Task: estimate the rigid-ion Morse (force field) result for scandium aluminate [No. 148].
Answer: lowest zone-center optical phonon frequency (negative if imaginary) 239.5 cm⁻¹

Q: What does DFT-PBEsol give for the (100) surface of Si3Ge2Sn [Imm2] (6.0 Å film, hydrogen-capped)?
A: The surface energy referenced to the bulk and molecular H₂ is 0.247 J/m^2.

Task: estimate the PBE+D3(BJ) result for a sheet of YOI [P4/nmm] (3 layers).
Answer: ionisation energy 6.24 eV

Q: What does PET-MAD-S 1.6 (machine-learned potential) give for In₆AlGaP₈ [No. 1]?
A: The formation energy is -0.41 eV/atom.

Q: What does PET-OMat-S (machine-learned potential) give for 4H-elemental silver?
A: The volume per atom is 17.8 Å^3/atom.
When it is measured, the volume is 18.04 Å³/atom (diffraction).

Task: estimate the DFT (LDA) result for Hf substituting for Zr in cubic BaZrO3 [Pm-3m] (1 in 7).
Answer: calculated widest DOS gap near the Fermi level E_F 3.155 eV and calculated HOMO-LUMO energy gap ΔE_HL 3.155 eV
In the lab, undoped BaZrO3 (perovskite, Pm-3m) shows a band gap of 5.0 eV (powder, optical spectroscopy).

Q: What does DFT-r2SCAN give for a (010)-oriented surface of hessite (silver(I) telluride) (8.8 Å thick)?
A: The E_vac − E_CBM is 4.75 eV.

Task: estimate the PBE+D3(BJ) result for NbMoSe₂S₂ [No. 156].
Answer: electronic DOS in a window of about ±0.4 eV centered on the Fermi energy 0.390 states/eV per atom

Task: estimate the DFT-PBEsol result for NaCl-type rubidium hydride(110) (10.5 Å thick).
Answer: γ_surf 0.28 J/m^2

Task: estimate the DFT-PBEsol result for cotunnite-type barium hydride(100) (9.9 Å thick).
Answer: E_vac − E_CBM 2.04 eV

Task: estimate the DFT-PBEsol result for a neutral Pb vacancy in PbSiGe2 [R3m] (28-atom cell).
Answer: electronic DOS in a window of about ±0.4 eV centered on the Fermi energy 0.271 states/eV per atom

Task: estimate the MACE-MPA-0 (machine-learned potential) result for BaNaCuO₂ [No. 15].
Answer: Debye temperature from elastic constants 229.1 K

Q: What does PBE+D3(BJ) give for Bi_Nb (next to 2 S and 4 Se) in NbSSe [No. 6] (12.5% Bi-doped)?
A: The electronic DOS in a window of about ±0.4 eV centered on the Fermi energy is 0.511 states/eV per atom.

Q: What does PBE+D3(BJ) give for the (100) surface of In3Al2As2Sb3 [Imm2] (6.7 Å film) (remark: doubtful: it includes the strain energy of another functional's geometry)?
A: The γ_surf is 0.66 J/m^2.

Task: estimate the DFT-PBEsol result for CoNiSi₄(100) [No. 12] (6.2 Å thick).
Answer: mean nearest-neighbor separation 2.270 Å, separation of the film's two opposite outermost atomic planes 4.416 Å and closest atom–atom distance 2.247 Å

Task: estimate the DFT-PBE result for a (110) slab of indium(III) phosphide (thickness: approx. 8 Å).
Answer: calculated minimum direct band gap 1.180 eV